Computed values

Compound	Space group	System	Theory	Remark	Magnetic moment per atom [Bohr magnetons per atom]	expt.
EuHg	R-3m	-	DFT-r2SCAN	-	3.75	-
Sr2MnNbO6	I4/m	-	DFT-r2SCAN	-	0.40	-
VSn₂PtS₈	P2/m, monoclinic	uniaxial strain ε = -2.4% along [100]	rev-vdW-DF2	-	0.08	-
FeIn₂	Fddd, orthorhombic	using the OsIn₂ cell parameters	DFT-HSE06	-	0.91	-
FeCo₄Ga₃	P4/mmm, tetragonal	-	PBEsol+SOC	-	0.66	-
CoPd2Zn	P4mm	-0.75% biaxial strain in the (001) plane	MVS	-	0.49	-
V₄O₉	Pnma, orthorhombic	uniaxial [010] strain of +1.5%, laterally clamped	DFT (LDA)	-	0.13	-
Zr₂TaMn₃	P4/mmm, tetragonal	-	DFT-PBEsol	doubtful	0.00	-
Mn₅In	Cmmm, orthorhombic	uniaxial strain ε = +2% along [010]	BEEF-vdW	-	0.55	-
double perovskite La₂ZnIrO₆	-	at 7.5 GPa	DFT-r2SCAN	-	0.10	-
Hf₂VTe₆	C2/m, monoclinic	-	r2SCAN+D3(BJ)	-	0.18	-
V₅MnFe₄	P4/mmm, tetragonal	-	DFT-r2SCAN	doubtful	0.32	-
TiMnO3	R3c	-	rSCAN	-	0.00	-
MnHg3Se4	P-43m	+1% biaxial strain in the (111) plane, other dimensions held	r2SCAN+rVV10	-	0.62	-
Ba3Sc2Cr2As2O5	I4/mmm	-3% biaxial strain in the (100) plane, other dimensions held	DFT-r2SCAN	-	0.00	-
Fe5PtPdNi	Imma	-	GAM	-	1.98	-
CrVO4-type PVO₄	Cmcm, orthorhombic	udud magnetic order	DFT (LDA)	-	0.00	-
ScCo₂Sn	P4/mmm, tetragonal	P4/mmm ordering, 67% unlike pairs	DFT-r2SCAN	-	0.25	ScCo2Sn (Fm-3m): saturation moment per atom 0.255 μB (at 4.2 or 5 K)
CrRhGa	P3m1, trigonal	-	r2SCAN+SOC	-	1.12	-
Ba₂MnNiAs₂N	P1, triclinic	magnetic ordering: UUD	DFT-PBEsol	-	0.08	-
Heusler TiCo₂Sn	-	under biaxial strain of +3% in the (110) plane	DFT (LDA)	-	0.37	unstrained TiCo2Sn (Fm-3m): saturation moment per atom 0.5275 μB
MnFe2Pt2Pd5	P4/mmm	on the lattice of MnFe2Pt2Ni5	DFT-PBEsol	-	0.77	-
Fe₁₀SnPb	C2/m, monoclinic	-	PBEsol+SOC	-	1.96	-
FePdSb	P4/nmm	spins up-down-up-down	DFT (LDA)	-	0.00	-